DFT results

formula & space group & case & theory & remark & result & measured \\
\hline
K2Be(SO4)2 & C2 & - & DD-r2SCANH & - & computed E_gap 10.24 eV & - \\
Cu1 Ge2 La1 Mn1 & I4̄m2 & - & DFT-r2SCAN & - & density ρ 7.06 g/cm3; E_compound − E_competing phases 18 meV atom⁻¹; E_coh per atom 4.37 eV per atom; electronic density of states at the Fermi level N(EF) 0.39 per eV per atom & - \\
In1 Nb1 Te4 Tl2 & I4̄2m & - & r2SCAN+rVV10 & - & density ρ 6.72 g/cm3; E_compound − E_competing phases 141 meV atom⁻¹; E_coh per atom 3.35 eV per atom & - \\
Cu2WSe4 & I-42m & - & r2SCAN+rVV10 & - & atomic volume 23.5 A^3/atom & - \\
Ca2 Cu2 Ga1 & Immm & - & DFT-r2SCAN & - & ΔEf -0.30 eV per atom & - \\
Ga1 Pd2 & P6/mmm & - & DFT-r2SCAN & - & magnetic moment 0.00 μ_B/atom & - \\
Sb2 Se8 Sn5 & P3̄m1 & - & r2SCAN+rVV10 & - & atomic volume 26.9 A^3/atom & - \\
As2 K2 Mg1 & P4̄2₁m & - & HSEsol & - & atomic volume 27.1 A^3/atom & - \\
Pt1 S1 Si1 & Pca2₁ & - & DD-r2SCANH with spin-orbit coupling & - & computed E_gap 1.76 eV & - \\
As1 Pd1 Sc1 & P6₃mc & no spin & DFT-r2SCAN & - & atomic volume 17.7 A^3/atom & - \\
Au4 Cs3 Tl1 & Pmmn & - & DFT-r2SCAN & - & magnetic moment 0.00 μ_B/atom & - \\
Al1 B1 Mn1 O4 & Pnma & - & r2SCAN+U & - & maximum local moment m_max 4.21 μB; μ0M 0.00 T; min(E_non-FM) − EFM -13 meV per magnetic atom & - \\
Al1 B2 Cr1 O6 & R3̄ & - & DFT-PBE & - & ΔEf -2.42 eV per atom & - \\
Ag3 K3 Sb2 & R3̄m & - & r2SCAN+rVV10 & - & magnetic moment 0.00 μ_B/atom & - \\
N2 O1 S2 Zr3 & R3̄m & - & r2SCAN+rVV10 & - & magnetic moment 0.00 μ_B/atom & - \\
Rb2KMoF6 & Fm-3m & gap: HSE06, wavelength: 589, thickness: 500 & r2SCAN with independent particles and HSE06's gap, where absorption reaches 1 per μm & by direct transitions alone, 3.35 eV above the indirect gap & E(α = 1 μm⁻¹) 7.11 eV & - \\
O6 Pb1 Sb2 & P3̄1m & - & r2SCAN+rVV10 & - & atomic volume 14.5 A^3/atom & volume = 14.54 Å³/atom (diffraction) \\
V2CN & R-3m & - & DFT-r2SCAN & - & density ρ 6.01 g/cm3; E_compound − E_competing phases 115 meV atom⁻¹; E_coh per atom 6.30 eV per atom; electronic density of states at the Fermi level N(EF) 0.44 per eV per atom & - \\
N1 O6 Sm2 Tc2 & I4₁md & - & DFT-r2SCAN & - & density ρ 7.23 g/cm3; electronic density of states at the Fermi level N(EF) 0.074 per eV per atom & - \\
Bi2 Fe1 K1 O6 & R3 & - & DFT-HSE06 & - & atomic volume 13.5 A^3/atom & - \\
Cl2 Pd1 & C2/m & - & DFT-PBE & - & atomic volume 33.7 A^3/atom & Cl2 Pd1 (Pnnm): volume = 23.33 Å³/atom (diffraction) \\
BaReO3Cl3 & P21 & - & r2SCAN+rVV10 & - & density ρ 4.55 g/cm3; E_coh per atom 4.88 eV per atom & - \\
F1 Rb1 & Amm2 & - & r2SCAN+rVV10 & - & atomic volume 20.1 A^3/atom & F1 Rb1 (Fm-3m): volume = 22.43 Å³/atom (diffraction) \\
ZnMn4O5 & I-4 & - & r2SCAN+U & - & atomic volume 13.0 A^3/atom & - \\
Bi1 Te2 & C2/m & - & r2SCAN+rVV10 & - & density ρ 6.96 g/cm3; E_compound − E_competing phases 61 meV atom⁻¹; E_coh per atom 2.68 eV per atom & - \\
Ce1 Co1 O8 Pa2 & P4₂/nnm & - & r2SCAN+U & - & density ρ 8.64 g/cm3; E_compound − E_competing phases 3 meV atom⁻¹ & - \\
K3 O8 V1 & I4̄2m & - & DD-r2SCANH & - & computed E_gap 5.30 eV & - \\
B11 TiAu & P4/nmm & - & DFT-r2SCAN & - & shear modulus G 69 GPa; tensile modulus 179 GPa & - \\
Li1 Se2 Y1 & R3̄m & - & DFT-r2SCAN & - & density ρ 4.54 g/cm3; E_compound − E_competing phases -48 meV atom⁻¹; E_coh per atom 4.65 eV per atom & - \\
P1 Rh1 S1 & R3 & - & DFT-PBE & - & density ρ 6.00 g/cm3; E_coh per atom 4.84 eV per atom & P1 Rh1 S1 (pyrite type): density = 6.14 g/cm³ (298 K, X-ray density) \\
Ca1 Mn1 O5 Sr3 & C2/m & - & r2SCAN+U & - & ΔEf -2.82 eV per atom & - \\
Cl1 La1 S1 & Pnma & - & DFT-r2SCAN & - & atomic volume 25.1 A^3/atom & Cl1 La1 S1 (Pbcm): volume = 28.01 Å³/atom (diffraction) \\